Simulation summary

| formula | space group | case | method | volume per atom [Å^3/atom] | observed |
|---|---|---|---|---|---|
| ThB12 | Fm-3m | biaxial ε∥ = +2.4%, (111) plane | CHGNet 0.3.0 (machine-learned potential) | 8.7 | - |
| WLi3F6 | Fm-3m | - | PET-MAD-S 1.6 (machine-learned potential) | 12.1 | - |
| Zn2GeSiN4 | P21 | - | DFT (r2SCAN) | 10.8 | - |
| Zn3Cd2MgSe6 | P31m | uniaxial strain ε = +1.2% along [1-100] | PET-OMAD-S+D3(BJ) (machine-learned potential) | 24.1 | - |
| Ti3N2O3 | Cmc21 | - | DFT (PBEsol) | 11.4 | - |
| ZnMgO2 | P-3m1 | - | MACE-MPA-0 (machine-learned potential) | 9.9 | - |
| CaCNAs | R3m | - | MACE-MPA-0 (machine-learned potential) | 21.4 | - |
| antiperovskite InLa3N | - | biaxial ε∥ = +1.2%, (001) plane | DFT (PBEsol) | 26.4 | unstrained InLa3N (Pm-3m): volume 26.96 Å³/atom (diffraction) |